First-principles data

Formula, Symmetry, System, Theory, Result, measured
Ba2IrScO6, P4/mmm, P4/mmm order with 67% unlike pairs, DFT (PBEsol), net moment 0.05 μB/atom, -
delafossite copper scandium oxide, R-3m, -, GW (G0W0 from PBE), theoretical smallest direct gap 3.488 eV, "optical gap 3.88 eV (3-layer polytype, powder, UV-vis absorption spectra)"
Mn2Pd4InBi, R-3m, -, DFT (r2SCAN), volume 17.1 Å³/atom, -
C₄Cl₃CoO₄Si, R3, +0.75% uniaxial deformation along [11-20], r²SCAN+rVV10, "energy relative to the unstrained cell 0.018 meV/atom; uniaxial stress, positive in tension 0.045 GPa", -